Compound  Space group  Case  Functional  Remark  V/N [Å³/atom]  lab value
trigonal elemental selenium  P3_121, #152  -  GGA-PBE  doubtful  29.0  volume 27.10 Å³/atom (diffraction)
In2CTe  R3m  +1.5% uniaxial strain along [0001]  SevenNet-l3i5 (machine-learned potential)  -  25.5  -
γ-Cu3Sn  Fm-3m, #225  -  GGA-PBEsol  -  13.9  Cu3Sn (Cmcm): volume 14.29 Å³/atom (293 K, diffraction)
Si4TiV  Amm2, #38  +1.2% biaxial strain in the (010) plane  SevenNet-l3i5 (machine-learned potential)  -  13.9  -
ordered Sn0.2Ge0.8S0.2Se0.8  C2/m, #12  +1% biaxial strain in the (001) plane  rev-vdW-DF2  -  23.9  -
α-quartz silicon dioxide  -  -  GGA-PBEsol  -  12.9  volume 12.62 Å³/atom (diffraction)
HfO6SnZn2  R3, #146  -1.5% uniaxial strain along [0001]  GGA-PBE  -  11.7  -
ordered In1.25Ga0.75O3  P1, #1  -  PET-OMAD-S (machine-learned potential)  -  11.1  -